Q: What does rVV10 give for ZrTi3O8 [Cm]?
A: The computed smallest direct gap is 2.918 eV.

Q: What does PET-OMAD-S (machine-learned potential) give for monoclinic ordered Y3Al0.5Ga0.5N4 [C2/m]?
A: The lowest optical phonon at the zone centre (negative if imaginary) is 67.61 cm⁻¹.

Task: estimate the PBE result for hexagonal NbNaS2 [P6_3/mmc].
Answer: elastic constant C33 137.4 GPa and elastic constant C44 39.90 GPa

Q: What does PET-MAD-S 1.6 (machine-learned potential) give for WMo2N3 [P63/mmc]?
A: The volume is 10 Å³ per atom.

Task: estimate the PBEsol result for orthorhombic lanthanum dititanate [Cmc2_1] ((010) biaxial strain, ε = -1%) (remark: without LO-TO splitting).
Answer: top optical phonon 803 cm⁻¹

Q: What does MACE-MPA-0 (machine-learned potential) give for monoclinic ordered Mg0.5Zn0.5O [Cm] (pressure: 12 GPa)?
A: The volume is 11 Å³ per atom.

Task: estimate the PBE result for orthorhombic caesium lead bromide ((001) biaxial strain, ε = +2.4%).
Answer: volume 41 Å³ per atom
When unstrained CsPbBr3 (Pnma) is measured, the volume is 39.83 Å³/atom (diffraction).

Task: estimate the PBE result for monoclinic AlGa2P3 [Cm] (ordered, space group Cm, 39% unlike pairs).
Answer: volume 21 Å³ per atom

Q: What does PBE give for Ta2VMoP4 [Pm] (+2% uniaxial strain along [010])?
A: The volume is 15 Å³ per atom.

Task: estimate the r2SCAN result for hexagonal Ga2CuAgO4 [P-6m2] (with the lattice vectors of InCuGa2O4).
Answer: computed smallest direct gap 1.127 eV

Task: estimate the PBEsol result for monoclinic TiZrN2O [Cm].
Answer: mean electron mass 1.16 electron masses

Task: estimate the SevenNet-0 (machine-learned potential) result for orthorhombic Zr3N2O3 [Cmcm] ((001) biaxial strain, ε = -1.2%).
Answer: volume 15 Å³ per atom

Task: estimate the PBE result for orthorhombic NiPdPtFe [Pmmm].
Answer: net moment 1.2 μB per atom

Q: What does PBE give for trigonal ordered Cd0.5Hg0.5Te [P3m1]?
A: The volume is 36 Å³ per atom.

Q: What does PBE give for hexagonal Hf3Ge2 [P6_3/mmc] (remark: doubtful: the cell is unstable against strain in DFT)?
A: The elastic constant C11 is 100.1 GPa, the elastic constant C12 is 45.20 GPa, the elastic constant C13 is 67.17 GPa, the elastic constant C33 is 161.3 GPa and the elastic constant C44 is -115.2 GPa.

Task: estimate the r2SCAN result for tetragonal ordered Si0.5Ge0.25Sn0.25 [P-4m2] ((110) biaxial strain, ε = +1%) (remark: without LO-TO splitting).
Answer: top optical phonon 376 cm⁻¹